DFT results

* orthorhombic V4CaO11 in Cmcm: DD-r2SCANH calculated electronic band gap 4.97 eV
* scheelite SrWO4 in I41/a: DFT-HSE06 calculated electronic band gap 6.07 eV
* monoclinic ordered Cd0.5Zn0.5P2 in Pc: r2SCAN+rVV10 calculated electronic band gap 1.59 eV
* KCaCrO4F in Pna21: DFT-HSE06 calculated electronic band gap 4.52 eV
* monoclinic In4Mg2Ge2AsP7 in Cm: an optimally tuned hybrid with spin-orbit coupling calculated electronic band gap 1.94 eV
* orthorhombic CrZrNdB6 in Pbam: DFT-HSE06 (remark: 4f levels left out) calculated electronic band gap 0.00 eV
* orthorhombic GaScAs2 in Pmc21: an optimally tuned hybrid with spin-orbit coupling calculated electronic band gap 1.44 eV
* Sb2TeO8 in P21/c: DFT-HSE06 calculated electronic band gap 2.46 eV
* orthorhombic ordered Mg0.5Zn0.5O in Pna21: DFT-HSE06 calculated electronic band gap 3.89 eV [measured: Mg0.5Zn0.5O (alloy, P63mc): band gap = 4.5 eV (film)]
* Sc2O3 in C2/m: PBE0 calculated electronic band gap 6.35 eV [measured: Sc2O3 (Ia-3): band gap = 6.0 eV (approximate)]
* cubic WV3 in Pm-3n: DFT-r2SCAN calculated electronic band gap 0.00 eV
* C2H2B3N3 in R3m: DFT-HSE06 calculated electronic band gap 4.31 eV